Calculated properties

NiAs-type magnesium selenide (space group #194) was studied in DFT-r2SCAN, where its lowest optical phonon at the zone centre (negative if imaginary) equals 125.5 cm⁻¹, its mean lattice thermal conductivity at 300 K equals 4.942 W/(m K), its lattice thermal conductivity across the c axis at 300 K equals 4.341 W/(m K), its lattice thermal conductivity along the c axis at 300 K equals 6.144 W/(m K) and its mean lattice thermal conductivity at 300 K with a single isotope of each element equals 5.110 W/(m K). Within AM05, calcium molybdate (space group #13) is found to have a volume of 12.8 Å³ per atom. Experimentally, CaMoO4 (I41/a) has a volume of 12.98 Å³/atom (diffraction). Within PET-OMAD-S+D3(BJ) (machine-learned potential), γ-indium monoselenide (space group #160) (+3% uniaxial strain along [1-100], other dimensions held) is found to have an energy relative to the unstrained cell of 4.989 meV/atom and a uniaxial stress, positive in tension of 1.914 GPa. Within r2SCAN+rVV10, cubic perovskite strontium ferrate(IV) is found to have a density of states within about 0.4 eV of the Fermi level of 0.165 states/eV per atom, a spin polarisation near the Fermi level of 7.36 % and a largest spin moment on one atom of 3.273 μB. As measured, SrFeO3 (Pm-3m) has an ordered moment of 2.7 μB (perovskite, for Fe, 77 K, helical spin structure). ordered Sn0.4Si0.2Ge0.4 (space group #160) was studied in PET-OMat-S (machine-learned potential), where its transverse speed of sound in a polycrystal equals 2.529 km/s and its elastic Debye temperature equals 275.2 K. Within PET-OMAD-S (machine-learned potential), ordered LaGe0.5Si0.5 (space group #38) is found to have a bulk modulus of 67 GPa. Within DD-PBE0, AuLaTe2 (space group #12) is found to have a calculated smallest direct gap of 1.391 eV. Within DFT-HSE06, HgSc2Se2Te2 (space group C2) (on the lattice of HgGa2Se2Te2) (remark: without LO-TO splitting) is found to have a top optical phonon of 306 cm⁻¹. Within DFT-HSE06, Cu3Mg2P (space group #166) is found to have a calculated band gap of 0.00 eV. Li2KP (space group #59) was studied in DFT-HSE06, where its energy of formation equals -0.61 eV per atom. Within DFT-r2SCAN, Y3SiC (space group #221) (on the lattice of Sc3SiC) is found to have a lowest optical phonon at the zone centre (negative if imaginary) of 139.5 cm⁻¹. SrLiSb (space group #129) was studied in DFT-PBEsol, where its shear modulus (Hill average) equals 25.27 GPa, its Young's modulus (Hill average) equals 61.49 GPa, its elastic constant C11 equals 77.68 GPa, its elastic constant C12 equals 14.38 GPa and its elastic constant C13 equals 24.40 GPa. Within DFT-PBEsol, L21 AlPd2Zr (+1% biaxial strain in the (001) plane) is found to have a lowest optical phonon at the zone centre (negative if imaginary) of 65.56 cm⁻¹. IrNi3Ta2 (space group #166) (on the lattice of Ta2CoNi3) was studied in SevenNet-l3i5 (machine-learned potential), where its lowest optical phonon at the zone centre (negative if imaginary) equals -43.01 cm⁻¹. ruthenium aluminide (space group #141) (on the lattice of RuPt) was studied in r2SCAN+SOC, where its density of states within about 0.2 eV of the Fermi level equals 1.092 states/eV per atom and its mean Fermi velocity equals 2.882 10⁵ m/s. HfLi2Br6 (space group #162) was studied in HSE06+D3, where its calculated smallest direct gap equals 4.578 eV.